Computed values

1. TiCaBaSe4 in P4/nbm, no. 125: r²SCAN density 3.662 g/cm³, mean distance to the nearest neighbour 2.610 Å, lattice constant a 8.231 Å, lattice constant c 7.244 Å, mean distance from the Ca site to its 4 nearest neighbours 2.845 Å
2. In5P2As3 in Cm, no. 8, at 6 GPa: r²SCAN volume 25.2 Å³ per atom
3. Cd3AuBa in I4mm, no. 107: r²SCAN density of states within about 0.2 eV of the Fermi level 0.582 states/eV per atom
4. Ge3Si5 in R3m: HSE06 lattice constant a 3.906 Å, lattice constant c 38.28 Å, density 3.528 g/cm³, mean distance to the nearest neighbour 2.381 Å, shortest distance from Si to its first shell of neighbours 2.354 Å, longest distance from Si to its first shell of neighbours 2.409 Å
5. CrB4 in Immm, +0.8% biaxial strain in the (001) plane: HSE06 volume 7.3 Å³ per atom; vs experimental value: unstrained CrB4 (Immm): volume 7.45 Å³/atom (diffraction)
6. magnesium molybdate in I41/amd, no. 141: MS1 electron effective mass 1.58 electron masses
7. Rb3PSe4 in I-43m: PBEsol computed smallest direct gap 1.813 eV
8. SnAgY2 in Amm2, no. 38: LDA volume 24.6 Å³ per atom
9. rock-salt baria: PBEsol mean electronic relative permittivity 4.281, long-wavelength refractive index (mean over directions) 2.069, birefringence (extraordinary less ordinary index) 0.000; vs experimental value: electronic permittivity 3.83 (rocksalt), refractive index 1.958 (halite type, at 589 nm)
10. CdCu2GeSSe3 in Cm, no. 8, at 1 GPa: PBEsol lowest optical phonon at the zone centre (negative if imaginary) 45.00 cm⁻¹
11. Mo2Ag2Cu in I4mm, at 8 GPa: r²SCAN (remark: without LO-TO splitting) highest zone-center phonon 245 cm⁻¹
12. Sn4GePb3 in Pmm2, no. 25: PBEsol formation energy 0.17 eV per atom
13. Ru5Mo2W in Fmm2, no. 42: r2SCAN+SOC volume 14.3 Å³ per atom
14. B1 zirconium(III) nitride, -1.5% biaxial strain in the (111) plane: LDA density of states within about 0.2 eV of the Fermi level 0.312 states/eV per atom, mean Fermi velocity 10.40 10⁵ m/s, Drude plasma energy (mean over directions) 8.920 eV, Drude plasma energy (in the basal plane) 8.947 eV, Drude plasma energy (along c) 8.866 eV, resistivity times mean free path, ρλ (mean over directions) 6.699 10⁻¹⁶ Ω m²; vs experimental value: ZrN (Fm-3m): plasma energy 8.08 eV (film, Drude-Lorentz fit to a published dielectric function), plasma energy 8.07 eV (at room temperature, by spectroscopic ellipsometry, on an epitaxial film)
15. Sn3GeSi6 in R3m, no. 160: PBEsol volume 24.3 Å³ per atom
16. Pb2GeSi7 in Imm2, no. 44, on the lattice of Sn2GeSi7: vdW-DF-cx density of states within about 0.2 eV of the Fermi level 0.078 states/eV per atom
17. AgAu in P-6m2, no. 187: r²SCAN (remark: without LO-TO splitting) highest zone-center phonon 136 cm⁻¹
18. ZnAu3 in P63/mmc, no. 194: MACE-MPA-0 (machine-learned potential) formation energy -0.13 eV per atom
19. Hg2SbPO4I2 in Pm: HSE06+D3 density 6.471 g/cm³, mean distance to the nearest neighbour 2.016 Å, lattice constant a 7.203 Å, lattice constant b 4.134 Å, lattice constant c 7.513 Å, β of the conventional cell 89.73 °
20. SnHf2GeO8 in Cmmm, no. 65: r²SCAN hole mass (harmonic mean over directions) 1.738 m_e, shear modulus (Hill average) 115.4 GPa, Young's modulus (Hill average) 296.6 GPa, Poisson's ratio (Hill average) 0.285, longitudinal speed of sound in a polycrystal 6.887 km/s
21. L21 InAu2Y: HISS (remark: doubtful) mean Fermi velocity 10.07 10⁵ m/s
22. TiMo2AlC2 in P63/mmc: PBEsol+DMFT largest lasting moment of a d shell in the paramagnet 0.115 μB, largest instantaneous moment of a d shell 1.742 μB, mass enhancement of the quasiparticles 1.114
23. PdFe2 in Cmmm, no. 65: PBEsol volume 12.6 Å³ per atom
24. CaScPt2Al in I-4m2: PBEsol formation energy -1.00 eV per atom